Computed values

Within LDA, Al1 Fe1(1 1 0) surface [Pm-3m] (8.0 Å film) is found to have a work function of 4.80 eV. Within GGA-PBE, Ge1 O4 Si1 [P21] is found to have a volume per atom of 14.4 Å³/atom. A N-on-O substitution (site 4 of 4) in O3 Si1 Zn1 [Imm2] (16.7% N) was studied in PBEsol0, where its calculated HOMO-LUMO energy gap ΔEHL equals 2.572 eV, its total spin moment per cell equals 1 μ_B and its max. atomic spin moment ms equals 0.553 μ_B. Au3 In1 [Fmmm] was studied in GGA-PBEsol, where its unit-cell edge length a equals 5.798 Å, its b-axis lattice constant equals 5.824 Å, its c-axis lattice parameter equals 8.481 Å, its ρ equals 16.37 g/cm^3, its mean NN distance equals 2.899 Å and its average nearest-neighbor distance around Au (CN = 12) equals 2.937 Å. Ge2 Hf1 O8 Ti1 [I-4m2] was studied in LDA, where its calculated largest energy gap near the Fermi level equals 2.697 eV and its calculated HOMO-LUMO energy gap ΔEHL equals 2.697 eV. A neutral vacant O site in Cd1 O1 [F-43m] (32-atom cell, O-rich) was studied in PBE+D3(BJ) (remark: doubtful: it includes the strain energy of another functional's geometry), where its energy of formation equals 2.08 eV. Si substituting for Sb in pyrargyrite Ag3SbS3 [R3c] (1 in 4) was studied in PBE+D3 (remark: doubtful: the moment doesn't fit the electron count, so bands are partly filled on this k-mesh), where its total spin moment per cell equals 0.778 μ_B and its max. atomic spin moment ms equals 0.088 μ_B. Al1 Ga1 Hf1 Mo1 O8 [Cm] was studied in GGA-PBEsol (remark: doubtful: the cell and its end members may not have kept one structure), where its mixing energy relative to Ga2HfMoO8 and Al2HfMoO8 in the Cm structure equals 0.522 meV per atom. Hf1 Zr1(11-20) surface [P-6m2] (9.7 Å film) was studied in GGA-PBE, where its work function equals 3.16 eV. In1 N2 Sc1(11-20) surface [R-3m] (9.9 Å film) was studied in GGA-PBE, where its E_vac − E_CBM equals 3.86 eV. Within WC, Al1 Ga3 O6 [Cm] (remark: doubtful: it includes the strain energy of another functional's geometry) is found to have a ΔEf of -2.15 eV/atom. A neutral vacant Co site in 2H-AgCoO2 (32-atom cell, from the pure elements) was studied in vdW-DF-cx (remark: doubtful: it includes the strain energy of another functional's geometry), where its energy of formation equals 3.98 eV. Within rev-vdW-DF2, a P-on-O substitution (6-fold site) in H2 Mg2 O3 [P-3m1] (1 in 12) is found to have a calculated largest energy gap near the Fermi level of 1.383 eV and a calculated HOMO-LUMO energy gap ΔEHL of 0.000 eV. Ga3 N1 P2 [Cc] was studied in GGA-PBE, where its volume per atom equals 17.3 Å³/atom. A neutral vacant O site (next to 1 O, 2 Si and 1 Sn) in O8 Si3 Sn1 [Cmmm] (24-atom cell, from the pure elements) was studied in vdW-DF-C09, where its energy of formation equals 3.76 eV. Within PET-MAD-S 1.6 (machine-learned potential), Ag1 Ga1 Mg2 S4 [Pmn21] is found to have a volume per atom of 22.2 Å³/atom. Experimentally, Mo3Al (Pm-3n) has a = 4.95 Å (A15) and a density of 8.619 g/cm³ (X-ray). Within GGA-PBEsol, A15 Mo3Al [Pm-3n] is found to have a unit-cell edge length a of 4.923 Å, a ρ of 8.766 g/cm^3, a mean NN distance of 2.534 Å and an average nearest-neighbor distance around Al (CN = 12) of 2.752 Å. N2 O2 W1 Zr1 [C2/m] was studied in MACE-MPA-0+D3(BJ) (machine-learned potential), where its volume per atom equals 14.3 Å³/atom. Within GGA-PBE, S substituting for Br in Li4Br3Cl [Pm-3m] (1 in 12) is found to have a total spin moment per cell of 0.996 μ_B and a max. atomic spin moment ms of 0.454 μ_B. Within GGA-PBEsol, Ca3 Sr1(1 1 1) surface [Pm-3m] (12.9 Å film) (remark: doubtful) is found to have a DOS near EF (about ±0.2 eV) of 1.498 states/eV per atom. Within GGA-PBEsol, delafossite PdCoO2 [R-3m] (remark: doubtful) is found to have a mean Fermi speed of 4.995 10⁵ m/s. As measured, BN (F-43m) has a volume of 5.91 Å³/atom (diffraction). cubic BN was studied in PET-OMAD-S (machine-learned potential), where its volume per atom equals 5.9 Å³/atom. As measured, In2Ge2O7 (C2/m) has a band gap of 4.43 eV. thortveitite-type In2Ge2O7 [C2/m] was studied in HSE06@PBE, where its calculated band gap equals 3.44 eV. Experimentally, Mg1 O2 Zn1 (alloy, P63mc) has a band gap of 4.5 eV (film). Within HSE06@PBE, Mg1 O2 Zn1(0 1 0) surface [Pmmn] (8.5 Å film) is found to have a calculated smallest valence-to-conduction band gap at the same k-point of 4.105 eV. Within GGA-PBE, Br1 Cl5 K6(1 1 0) surface [P2/m] (11.8 Å film) is found to have an ionization energy of 5.29 eV. Cd1 Mg1 O6 Zn4 [P3] was studied in GGA-PBE, where its conduction-band effective mass equals 0.17 m0. Within GGA-PBE, a neutral In vacancy (next to 3 C and 1 O) in In2CO [P3m1] (36-atom cell, from the pure elements) is found to have an energy of formation of 4.28 eV. Within GGA-PBEsol, antiperovskite K3AuO is found to have a bulk modulus of 21 GPa. N2 Ta1 V1(11-20) surface [P-6m2] (7.2 Å film) was studied in GGA-PBE, where its DOS near EF (about ±0.2 eV) equals 0.682 states/eV per atom. C3 Nb1 Ta1 Ti1(0 1 0) surface [Imm2] (6.6 Å film) was studied in GGA-PBE, where its calculated band gap equals 0.00 eV. Within SevenNet-l3i5 (machine-learned potential), S5 Sn4 Te3 [Cm] is found to have a maximum phonon frequency at Γ (simulation cell) of 277.8 cm⁻¹. The (0 0 1) face of cattierite (CoS2) (8.1 Å film) was studied in GGA-PBE, where its net magnetization equals 0.08 μ_B/atom.